Formula & Symmetry & Case & Functional & Result & measured \\
\hline
MgPbSSe & #160 & +2.4% strain along [0001], no Poisson relaxation & GGA-PBEsol & theoretical E$_{g}$ (direct) 1.158 eV & - \\
Cu2ZnTiS2Se2 & Fmm2 & - & GGA-PBEsol & theoretical E$_{g}$ (direct) 0.606 eV & - \\
Mg4Zn3CdTe8 & C2 & - & GGA-PBEsol & theoretical E$_{g}$ (direct) 1.675 eV & - \\
β-MgMoO4 & C2/m & +1.5% uniaxial strain along [100] & GGA-PBEsol & theoretical E$_{g}$ (direct) 3.675 eV & MgMoO4 (C2/m): optical gap = 4.97 eV (the energy at which the edge's Urbach tails converge, from 100 to 500 K, by optical absorption, on a single crystal) \\
C$_{2}$P$_{2}$O$_{6}$S$_{2}$ & #15 & 6 GPa & mBEEF & theoretical E$_{g}$ (direct) 2.125 eV & - \\
H-type La2Si2O7 & P-1 & -1.6% uniaxial strain along [010] & TASK & theoretical E$_{g}$ (direct) 6.152 eV & - \\
orthorhombic tridymite (silica) & #20 & (010) biaxial strain, ε = +1.6% & GGA-PBEsol & theoretical E$_{g}$ (direct) 5.598 eV & unstrained SiO2 (P42/mnm): optical gap = 8.75 eV (single crystal, 290 K, optical absorption threshold) \\
Cd$_{2}$Al$_{2}$Se$_{3}$Te$_{2}$ & #164 & (0001) biaxial strain, ε = +3% & HSE06+D3 & theoretical E$_{g}$ (direct) 1.916 eV; strain energy 14.05 meV per atom; mean biaxial stress (tension positive) 2.755 GPa & - \\